Computed values

Within DFT (PBEsol), WC-type VN (ε = +3% along [1-100], all other strain components zero) is found to have a softest optical mode frequency at q = 0 (negative if unstable) of 548.0 cm⁻¹.
SrCaGa2H2F8 in I4/mmm was studied in DFT (PBEsol), where its V/N equals 13.3 A^3/atom.
GdGaO3 in R3c was studied in DFT (PBEsol), where its orientationally averaged effective hole mass (harmonic average) equals 1.971 m_0 and its largest atomic spin magnetic moment equals 6.787 μB.
Within DFT-LDA, K2AgCl3 in P-3m1 is found to have a V/N of 24.4 A^3/atom.
AlCu in P-6m2 ((0001) plane strained biaxially by +1.6%) was studied in EAM (force field) (remark: doubtful: it relaxed to a cell whose proportions differ from the given one's by over 8%), where its V/N equals 14.5 A^3/atom. When unstrained AlCu (C2/m) is measured, the volume is 14.03 Å³/atom (diffraction).
Sc4Al3N7 in Immm was studied in DFT (PBE), where its orientationally averaged effective hole mass (harmonic average) equals 0.420 m_0.
Within DFT (PBE), CoCu2Ag3In6 in P2/m is found to have a V/N of 21.0 A^3/atom.
Within PBE+D3(BJ), hexagonal CdSe ((11-20) plane strained biaxially by +0.8%) is found to have a strain energy of 0.758 meV per atom and an average in-plane stress (tensile positive) of 0.531 GPa.
ZrSi2C2Sn in Imm2 was studied in DFT (PBE), where its density of states N(E) averaged over approximately EF ± 0.2 eV equals 0.519 states/eV per atom.
Within DFT (r2SCAN), LiBiZrTiO6 in Cm is found to have an orientationally averaged effective hole mass (harmonic average) of 1.839 m_0.
CuAl5 in R-3c was studied in MACE-MPA-0 (machine-learned potential), where its V/N equals 15.6 A^3/atom.
An atomically thin sheet of AgBiCl4 (uniaxial Δa/a0 = +2%, with a the shortest lattice vector) was studied in DFT (PBEsol), where its theoretical VBM–CBM gap equals 1.52 eV.
Within DFT (PBEsol), Co6Pd in P-3m1 (-0.75% biaxial strain in the (0001) plane) (remark: doubtful) is found to have a density of states N(E) averaged over approximately EF ± 0.4 eV of 0.954 states/eV per atom and a spin polarisation near the Fermi level of -50.99 %.
Ti3TaSi8 in Cm (ε_[010] = +1.2%, uniaxial) was studied in DFT (PBEsol), where its maximum first-shell Ta–neighbour separation r_max equals 2.858 angstrom and its ⟨ε⊥⟩ equals -0.327 %.
Sr2TaSnO6 in P4/mmm was studied in MACE-MPA-0 (machine-learned potential), where its compression modulus equals 92 GPa.
HT-LiCoO2 ((0001) plane strained biaxially by +3%) was studied in DFT (r2SCAN), where its strain energy equals 19.97 meV per atom and its average in-plane stress (tensile positive) equals 12.91 GPa.
Within LAK, WTiO4 in P21/c is found to have a density of states N(E) averaged over approximately EF ± 0.4 eV of 0.526 states/eV per atom.
Within DFT (PBEsol), orthorhombic BiF3 is found to have a unit-cell edge length a of 6.759 angstrom, a lattice constant b of 7.172 angstrom, a unit cell dimension c of 4.390 angstrom, a density ρ of 8.302 g/cm^3 and a ⟨dNN⟩ of 2.376 angstrom. Measurements on BiF3 (Pnma) find a = 6.56, b = 7.017, c = 4.845 Å (powder XRD, on the paper's own axes). Measurements on BiF3 (phase not stated) find a density of 8.3 g/cm³.
KBiTi2O6 in C2/m (same cell size and shape as KBiZr2O6) was studied in DFT (PBE), where its ⟨dNN⟩ equals 2.029 angstrom and its mean distance d_avg of the 5 nearest atoms from the Ti site equals 1.975 angstrom.
Within DFT (PBEsol), Ag2Ga2SeTe3 in Fmm2 is found to have a density ρ of 7.078 g/cm^3, a ⟨dNN⟩ of 2.661 angstrom, a unit-cell edge length a of 6.442 angstrom, a lattice constant b of 11.43 angstrom, a unit cell dimension c of 10.41 angstrom and a mean distance d_avg of the 10 nearest atoms from the Ag site of 3.246 angstrom.
Within DFT (r2SCAN), Ti2BiAlO6 in P4/mmm (external pressure of 10 GPa) is found to have a V/N of 11.4 A^3/atom.
Within DFT (PBEsol), beta-Sn in I41/amd is found to have a unit-cell edge length a of 5.825 angstrom, a unit cell dimension c of 3.167 angstrom, a density ρ of 7.337 g/cm^3, a ⟨dNN⟩ of 3.018 angstrom, a min. Sn–1NN distance of 3.018 angstrom and a maximum first-shell Sn–neighbour separation r_max of 3.167 angstrom. Experiment gives it a = 5.82, c = 3.17 Å (white, tetragonal) and a density of 7.31 g/cm³ (white, tetragonal, 298 K).
Within PBE+U, Eu2Pd3AuSi4 in P-4m2 is found to have a ΔHf of -0.70 eV/atom.
Within MACE-MPA-0+D3(BJ) (machine-learned potential), RbScHf2O6 in Amm2 is found to have a compression modulus of 138 GPa.
MgGeNP in P3m1 was studied in DFT (PBEsol), where its orientationally averaged effective hole mass (harmonic average) equals 0.321 m_0, its GH equals 40.14 GPa, its Young's modulus E in the Hill approximation equals 103.5 GPa, its stiffness matrix element C11 equals 173.6 GPa and its stiffness matrix element C12 equals 53.32 GPa.
Within DFT (r2SCAN), half-Heusler TiCoSb (ε_[110] = +1.2%, uniaxial) is found to have a softest optical mode frequency at q = 0 (negative if unstable) of 231.8 cm⁻¹, an average electronic part of the relative permittivity of 18.52 and a zero-frequency electronic refractive index (directional average) of 4.303.
Within GFN1-xTB (tight binding), AlW7 in P2/m is found to have a compression modulus of 261 GPa.
Within TPSS, Co3Pt2Si10 in I4/mmm (-1.5% biaxial strain in the (100) plane) is found to have a density of states N(E) averaged over approximately EF ± 0.4 eV of 0.226 states/eV per atom.
LaAgW2O8 in C2/m (ε_biax = -3% in the (001) plane, all other strains zero) was studied in HSE06@PBE, where its theoretical VBM–CBM gap equals 4.64 eV.
TiAl in P-6m2 ((11-20) plane strained biaxially by +0.8%) was studied in PET-OMat-S (machine-learned potential), where its strain energy equals 1.419 meV per atom and its average in-plane stress (tensile positive) equals 1.415 GPa.
Within DFT (PBE), rock-salt ScN in Fm-3m (remark: without LO-TO splitting) is found to have a highest Γ-point phonon frequency of 290 cm⁻¹. In the lab, ScN (Fm-3m) shows a highest zone-centre phonon of 340.7 cm⁻¹ (film, spectroscopic ellipsometry).
Within TPSS, WP in P-6m2 ((0001) plane strained biaxially by +1.5%) is found to have a density of states N(E) averaged over approximately EF ± 0.2 eV of 0.422 states/eV per atom and a mean carrier speed at the Fermi energy of 6.339 10⁵ m/s.